In the lab, unstrained CaTiF6 (R-3m) shows a volume of 16.99 Å³/atom (diffraction). At the HSE06 level, cubic CaTiF6 (Fm-3m, no. 225) (+2% isotropic strain within the (001) plane) shows an atomic volume of 18.3 Å³/atom.
At the MACE-MPA-0 (machine-learned potential) level, orthorhombic PbNa2GeO4 (I222, no. 23) shows an atomic volume of 14.6 Å³/atom.
According to PET-MAD-S 1.6+D3(BJ) (machine-learned potential), monoclinic NaTaI6 (C2/m, no. 12) (+1% isotropic strain within the (010) plane) has an atomic volume of 38.3 Å³/atom.
At the r2SCAN level, orthorhombic KAg3F6 (Cmmm, no. 65) shows an atomic volume of 16.4 Å³/atom.
At the rev-vdW-DF2 level, monoclinic HfTiS3Se (Pm, no. 6) shows an atomic volume of 21.1 Å³/atom.
According to PBEsol, orthorhombic Hf4NbMoN6 (Amm2, no. 38) has an atomic volume of 11.0 Å³/atom.
In the lab, unstrained CsMnBr3 (P63/mmc) shows a volume of 32.76 Å³/atom (diffraction). At the PBEsol+U level, CsMnBr3 (P63/mmc) (+1% biaxial strain in the (0001) plane) (remark: not the ground state) shows an atomic volume of 32.9 Å³/atom.
At the PBEsol level, CsK2MnO4 (I-42m) shows an atomic volume of 19.3 Å³/atom.
At the r2SCAN level, Hf2TiCrN4 (Cmmm) (remark: doubtful) shows an atomic volume of 10.6 Å³/atom.
According to PET-OMAD-S (machine-learned potential), orthorhombic TaSnSi6C4Ge4 (Amm2, no. 38) has an atomic volume of 15.7 Å³/atom.
According to r2SCAN, monoclinic LaYRe2CSi2 (Cm, no. 8) has an atomic volume of 18.2 Å³/atom.
At the optPBE-vdW level, cubic LiTiIrSn (F-43m, no. 216) shows an atomic volume of 15.8 Å³/atom.
According to PBEsol, tetragonal CaIn2Sb (P4/mmm, no. 123) (4.5 GPa) has an atomic volume of 23.7 Å³/atom.
According to HSE06+D3(BJ), AlGeS3 (P-31m) has an atomic volume of 19.2 Å³/atom.
According to HSEsol, cubic MoRu2Zn (Fm-3m, no. 225) has an atomic volume of 13.6 Å³/atom.
At the HSE06+D3 level, Zr2TiS2Se4 (P3m1) shows an atomic volume of 23.9 Å³/atom.
According to PET-MAD-S 1.6+D3(BJ) (machine-learned potential), rhombohedral CdHg2Zn2Se5 (R3m, no. 160) (ordering with R3m symmetry, 12% of pairs unlike) has an atomic volume of 26.2 Å³/atom.
According to MACE-MPA-0 (machine-learned potential), monoclinic Ca2Au2Ga3Al (Cm, no. 8) (uniaxial [100] strain of +3.6%) has an atomic volume of 20.5 Å³/atom.
At the MS2 level, tetragonal YGe2 (I4/mmm, no. 139) shows an atomic volume of 20.5 Å³/atom.
At the PBEsol level, rhombohedral Ga2B5N6P (R3m, no. 160) (+1% isotropic strain within the (0001) plane) shows an atomic volume of 8.3 Å³/atom.
At the PET-MAD-S 1.6 (machine-learned potential) level, tetragonal WCo3Si5 (I-4m2, no. 119) (-0.8% isotropic strain within the (001) plane) shows an atomic volume of 13.1 Å³/atom.
Experimentally, BaGe5 (Imma) has a volume of 23.24 Å³/atom (293 K, diffraction). According to PBEsol, hexagonal BaGe5 (P6/mmm, no. 191) has an atomic volume of 22.0 Å³/atom.
When As4S3 (Pnma) is measured, the volume is 26.28 Å³/atom (diffraction). At the HSE06+D3 level, dimorphite (As4S3) (Pnma, no. 62) (remark: doubtful: the cell may not be fully relaxed) shows an atomic volume of 28.8 Å³/atom.
According to r2SCAN, orthorhombic RuNiAu5Al (Pmm2, no. 25) has an atomic volume of 15.7 Å³/atom.
At the PBEsol level, rhombohedral AuSbO2 (R-3m, no. 166) shows an atomic volume of 16.1 Å³/atom.
At the r2SCAN level, NiVO4 (P2/c) shows an atomic volume of 9.3 Å³/atom.
As measured, unstrained ZnO (P63mc) has a volume of 11.80 Å³/atom (diffraction). At the Tersoff (force field) level, B4 ZnO (-1.2% isotropic strain within the (10-10) plane) shows an atomic volume of 11.7 Å³/atom.
According to HSE06, triclinic La4Ni3PtO10 (P-1, no. 2) has an atomic volume of 13.1 Å³/atom.
At the PET-OMat-S (machine-learned potential) level, tetragonal SrMg2Ag4 (I4/mmm, no. 139) (uniaxial [110] strain of +3%) shows an atomic volume of 22.1 Å³/atom.
In the lab, unstrained AuIn2 (Fm-3m) shows a volume of 22.91 Å³/atom (diffraction). At the LDA level, cubic AuIn2 (Fm-3m, no. 225) (-1.5% isotropic strain within the (110) plane) shows an atomic volume of 22.4 Å³/atom.
At the PBEsol level, NiAu6Al (P4/mmm) shows an atomic volume of 15.9 Å³/atom.
At the PBEsol level, tetragonal LiGaGeSe4 (I-4, no. 82) shows an atomic volume of 24.2 Å³/atom.